Simulation summary

Within PBE+rVV10L, Cd5ZnO6 (P-6m2) (remark: doubtful) is found to have a density of electronic states g(E) within roughly 0.4 eV on either side of the Fermi level of 0.046 states/eV per atom.

Within DFT (PBEsol), ordered Mg0.5Cd0.5Te (P3m1) (+1.5% biaxial strain in the (0001) plane, other dimensions held) is found to have a mean distance to the closest neighbouring atom of 2.823 angstrom, a shortest Mg–X distance (X in the first shell) of 2.818 angstrom and a largest Mg–ligand distance in the first coordination shell of 2.820 angstrom.

NbPO5 (P4/nmm) (-1% biaxial strain in the (001) plane) was studied in PET-OMat-S (machine-learned potential), where its volume equals 12.6 Å³/atom. As measured, unstrained NbPO5 (P4/n) has a volume of 11.97 Å³/atom (diffraction).

Al7SrCsGe (P4mm) was studied in rSCAN (remark: doubtful), where its density of electronic states g(E) within roughly 0.2 eV on either side of the Fermi level equals 0.280 states/eV per atom.

Within hybrid DFT (HSE06), SiGe7 (Amm2) (+2% uniaxial strain along [010], other dimensions held) is found to have a calculated E_g of 0.29 eV.

Within DFT (PBE), Co8BaP4 (I4/m) is found to have a unit cell dimension a of 9.793 angstrom and a c-axis lattice parameter of 3.608 angstrom.

Within GFN1-xTB (tight binding), AlGaPAs (Fmm2) is found to have a relative energy E_rel (reference: P-4m2 ordering) of -10.26 meV per atom.

Within MACE-MPA-0+D3(BJ) (machine-learned potential), In3CaNaP4 (P-43m) (on the lattice of NaSrIn3P4) (remark: without LO-TO splitting) is found to have a highest-frequency Γ mode without LO–TO splitting of 335 cm⁻¹.

Within DFT (PBE), GeSi3O8 (P-4) (+1.6% biaxial strain in the (001) plane) (remark: doubtful) is found to have a hole effective mass m_h* harmonically averaged over directions of 4.593 m_0.

ordered SrHf0.5Zr0.5O3 (Pmm2) (at 12 GPa) was studied in DFT (PBEsol), where its unit cell dimension a equals 4.021 angstrom, its lattice parameter b equals 8.053 angstrom, its c-axis lattice parameter equals 4.045 angstrom, its crystallographic density D_x equals 6.857 g/cm³, its mean distance to the closest neighbouring atom equals 2.136 angstrom and its shortest O–X distance (X in the first shell) equals 1.980 angstrom.

Ni3Si (Pm-3m) (on the lattice of Ni3Ge) was studied in DFT (PBE), where its average Fermi velocity equals 1.552 10⁵ m/s, its G_H equals 84.32 GPa, its Hill Young's modulus E_H equals 214.3 GPa, its single-crystal elastic constant C11 equals 241.7 GPa, its single-crystal elastic constant C12 equals 113.1 GPa and its single-crystal elastic constant C44 equals 101.1 GPa. As measured, unstrained Ni3Si (Pm-3m) has a Young's modulus of 139.3 GPa.

In2BSb3 (Imm2) (-2.4% uniaxial strain along [001]) was studied in DFT (r2SCAN), where its volume equals 28.5 Å³/atom.

Within AM05, C15 V2Zr (Fd-3m) (-2.4% biaxial strain in the (001) plane) is found to have a calculated E_g of 0.00 eV. Experimentally, unstrained V2Zr (Fd-3m) has a band gap of 0 eV (a metal, no gap).

Ni2CoSi6 (Immm) (+2% uniaxial strain along [100]) was studied in DFT (PBEsol), where its volume equals 12.8 Å³/atom.

ordered In0.5Ga2.5NAs2 (Pm) was studied in PET-OMAD-S (machine-learned potential), where its G_H equals 43.40 GPa, its Hill Young's modulus E_H equals 110.8 GPa, its VRH Poisson's ratio equals 0.276, its hardness (Vickers, empirical estimate) equals 6.553 GPa, its v_L (polycrystal) equals 4.956 km s⁻¹ and its polycrystalline transverse sound velocity equals 2.757 km s⁻¹.

Within DFT-LDA, NiSi2 (Fm-3m) (+5.4% shear strain between [001] and [110]) is found to have a density of electronic states g(E) within roughly 0.2 eV on either side of the Fermi level of 0.305 states/eV per atom and an average Fermi velocity of 6.363 10⁵ m/s.